| compound | symmetry | case | theory | remark | result | measured |
|---|---|---|---|---|---|---|
| Hf₂SiGeO₈ | I4̄m2 | - | GGA-PBEsol | - | wavenumber of the lowest-lying optical phonon at the Brillouin zone centre (negative if imaginary) 119.2 cm^-1 | - |
| GeMoTe3 | R-3 | - | r²SCAN | - | calculated VBM–CBM gap 0.0 eV | - |
| ZnMg₂PbSe₄ | Pm | - | PET-MAD-S 1.6 (machine-learned potential) | - | wavenumber of the lowest-lying optical phonon at the Brillouin zone centre (negative if imaginary) 32.96 cm^-1 | - |
| IrPt | Pmmn | - | BEEF-vdW | - | volume 15 Å3/atom | - |
| W3Ti | Pmm2 | - | GGA-PBEsol | - | volume 16 Å3/atom | - |
| B5N4P | I-4 | - | PET-OMAD-S (machine-learned potential) | - | elastic modulus C44 333.8 GPa; ν_VRH 0.136; Vickers hardness H_V from an empirical formula 42.28 GPa; speed of sound (longitudinal, polycrystalline) 14.04 km/s; polycrystalline transverse sound velocity 9.118 km/s; Debye characteristic temperature from elastic data 1560 K | - |
| Sc₂Mg₂N₂SO | I4/mmm | - | PBEsol+D3(BJ)-ATM | - | hole effective mass m_h* harmonically averaged over directions 0.313 m₀; polycrystalline shear modulus in the Voigt-Reuss-Hill approximation 114.7 GPa; isotropic Young's modulus in the Voigt–Reuss–Hill (VRH) scheme 277.7 GPa; highest phonon frequency at q = 0 for the cell used in the calculation 590.6 cm^-1; ν_VRH 0.210; speed of sound (longitudinal, polycrystalline) 9.146 km/s | - |
| Hf2InGa | P4/mmm | - | optB86b-vdW | - | ΔH_f -0.3 eV/atom | - |
| BaSr3Mg2AsP3 | Cm | - | HSE | doubtful: it includes the strain energy of another functional's geometry | E_mix (ref. BaSr₃Mg₂As₄ and BaSr₃Mg₂P₄, both Cm) 0.786 meV per atom | - |
| AgBa₄ | Pm3̄m | - | SG4 | - | volume 56 Å3/atom | - |
| CrB-type VB | Cmcm | -1.2% biaxial strain in the (100) plane | PET-OMAD-S (machine-learned potential) | - | volume 9 Å3/atom | unstrained VB (Cmcm): volume = 9.43 Å³/atom (diffraction) |
| Hg₃MgS₂Te₂ | R3m | - | r²SCAN | - | volume 30 Å3/atom | - |
| Cd₃BaTe₄ | P4/mmm | - | GGA-PBEsol | - | electronic density of states near the Fermi level (within about 0.2 eV) 0.437 states/eV per atom | - |
| Rh₃Ru₅ | Amm2 | - | MACE-MPA-0 (machine-learned potential) | - | polycrystalline shear modulus in the Voigt-Reuss-Hill approximation 183.6 GPa; isotropic Young's modulus in the Voigt–Reuss–Hill (VRH) scheme 466.8 GPa; ν_VRH 0.271; speed of sound (longitudinal, polycrystalline) 6.931 km/s; polycrystalline transverse sound velocity 3.884 km/s; Debye characteristic temperature from elastic data 535.5 K | - |
| Al₄NiCuRh₆ | I4/mmm | - | r²SCAN | - | net magnetization 0.2 μ_B/atom | - |
| Ga₂SrO₄ | Pnma | cell parameters taken from SrAl₂O₄ | HSE06+BSE | - | n at 589 nm including e–h interaction 1.976 | - |
| TeO3 | R-3c | +1% uniaxial strain along [0001] | OFR2 | - | elastic strain energy 0.707 meV per atom; σ (uniaxial, tension positive) 1.911 GPa | - |
| Hf₃SrBaS₈ | Cm | - | DFT-LDA | - | volume 25 Å3/atom | - |
| Cd₄Sn₂SeTe₅ | P3m1 | - | TASK | doubtful | electronic density of states near the Fermi level (within about 0.4 eV) 0.132 states/eV per atom | - |
| PbSr₂O₄ | P2₁/m | - | GGA-PBEsol | - | wavenumber of the lowest-lying optical phonon at the Brillouin zone centre (negative if imaginary) -105.2 cm^-1; average ε_∞ 3.899; isotropically averaged refractive index n(λ → ∞) 1.974 | - |
| CaNaBN₂ | I4̄m2 | - | DFT-LDA | - | ΔH_f -1.0 eV/atom | - |
| AlGaAsSb | Pmc2₁ | - | PET-OMAD-S (machine-learned potential) | - | wavenumber of the lowest-lying optical phonon at the Brillouin zone centre (negative if imaginary) 47.52 cm^-1; lattice thermal conductivity at room temperature, averaged over x, y and z 22.30 W m-1 K-1; lattice thermal conductivity (κ_xx + κ_yy + κ_zz)/3 at room temperature with one isotope per element 22.61 W m-1 K-1 | - |
| Ru₂Mo₃Cr | R3̄m | -2.4% biaxial strain parallel to (112̄0) | r²SCAN | - | length of lattice vector c 11.65 Å; density ρ 10.54 g/cm^3; average distance from each atom to its closest neighbor 2.544 Å; shortest Cr–neighbor distance in the first coordination shell 2.406 Å; maximum first-shell bond length around chromium 2.436 Å; relative change in the (112̄0) interplanar spacing 2.204 % | - |
| Al3PAsSb | C2221 | - | PET-OMAD-S (machine-learned potential) | - | volume 24 Å3/atom | - |
| Ga₂MgGeN₄ | I4̄2m | - | GGA-PBEsol | without LO-TO splitting | maximum zone-center phonon frequency (no LO-TO splitting) 708 cm^-1 | - |
| ZnTi₄ | I4/mmm | +2.4% (100) biaxial strain, out-of-plane dimension fixed | HSE | - | wavenumber of the lowest-lying optical phonon at the Brillouin zone centre (negative if imaginary) 142.2 cm^-1 | - |
| antifluorite Li₂O | - | uniaxially strained by +4.5% along [001] | PET-OMAD-S (machine-learned potential) | - | wavenumber of the lowest-lying optical phonon at the Brillouin zone centre (negative if imaginary) 409.4 cm^-1 | - |
| Ir₃Cu | Cmmm | - | GGA-PBEsol | - | volume 14 Å3/atom | - |
| RuIrGa2 | P4/mmm | - | PET-MAD-S 1.6 (machine-learned potential) | - | ΔH_f -0.4 eV/atom | - |
| bct Si | I4/mmm | P = 2 GPa | GGA-PBEsol | - | wavenumber of the lowest-lying optical phonon at the Brillouin zone centre (negative if imaginary) 126.5 cm^-1 | - |
| BeRbSb | P6̄m2 | - | SCAN | - | calculated minimum vertical band gap 1.217 eV | - |
| Pd₂CaPSb | I4mm | - | MACE-MPA-0 (machine-learned potential) | without LO-TO splitting | maximum zone-center phonon frequency (no LO-TO splitting) 246 cm^-1 | - |